Simulation summary

DFT-LDA run on AlGaN2 in P3m1 finished: cell volume per atom = 10.7 Å³ per atom
DFT-LDA run on AlBN2 in Pmc2_1, uniaxial [100] strain of +1% finished: cell volume per atom = 7.9 Å³ per atom
PBE+D3(BJ) run on LuLaTe6 in Amm2, uniaxial [100] strain of -2.4% finished: cell volume per atom = 29.5 Å³ per atom
MACE-MPA-0 (machine-learned potential) run on Li2AgIn in F-43m finished: cell volume per atom = 18.1 Å³ per atom [experimental value: volume 17.74 Å³/atom (diffraction)]
SevenNet-0 (machine-learned potential) run on Na4IrO4 in I4/m, uniaxial [110] strain of -2.4% finished: cell volume per atom = 14.0 Å³ per atom
PBEsol+SOC run on TeSe in P4/mmm, uniaxial [110] strain of -2.25% finished: cell volume per atom = 26.2 Å³ per atom
DFT-LDA run on Sc2I3Br3 in R3 finished: cell volume per atom = 31.6 Å³ per atom
DFT (PBEsol) run on GeSiO4 in C2/c finished: cell volume per atom = 15.2 Å³ per atom
MACE-MPA-0 (machine-learned potential) run on GeTa2C2Sn in P3m1, biaxially strained by +1% in the (0001) plane finished: cell volume per atom = 17.0 Å³ per atom
r2SCAN meta-GGA run on CsPbIBr2 in P4/mmm finished: cell volume per atom = 44.8 Å³ per atom
rigid-ion Morse (force field) run on LiScZn2O4 in P4/mmm finished: cell volume per atom = 10.7 Å³ per atom
DFT (PBE) run on SnCdZn2O4 in Amm2 finished: cell volume per atom = 16.0 Å³ per atom
DFT (PBEsol) run on CaPbTi2O6 in Imm2 finished: cell volume per atom = 11.6 Å³ per atom
PET-MAD-S 1.6 (machine-learned potential) run on Y6ScAlN8 in P2/m, uniaxial [100] strain of +0.5% finished: cell volume per atom = 13.6 Å³ per atom
DFT (PBEsol) run on Na3ScAs2 in Cmmm, under 4 GPa finished: cell volume per atom = 25.9 Å³ per atom
PBE+D3(BJ) run on Mo4SSe6Te in Pm finished: cell volume per atom = 20.0 Å³ per atom